Task: estimate the GGA-PBEsol result for the (100) ordered Ta0.5Nb0.5P surface [Imm2, orthorhombic] (d_slab = 9.9 Å).
Answer: work function 4.66 eV

In the lab, ZnF2 (P42/mnm) shows a volume of 11.56 Å³/atom (diffraction).
Task: estimate the GGA-PBEsol result for zinc fluoride (ZnF2) [Fm-3m, cubic].
Answer: volume 10.3 Å³/atom

Task: estimate the GGA-PBEsol result for Mg substituting for Ga (next to 1 N) in Ga2NP [P3m1] (1 in 18).
Answer: lattice constant a 3.478 Å, lattice constant c 5.913 Å, mean distance from the doped site to its nearest neighbour 1.978 Å and change in volume per atom -0.168 %

Task: estimate the HSE result for ordered Ta0.25Nb0.75N [Pmm2, orthorhombic] (remark: doubtful: the step to a band edge, which was taken from another method's bands, may not hold here).
Answer: computed gap between filled and empty levels 0.000 eV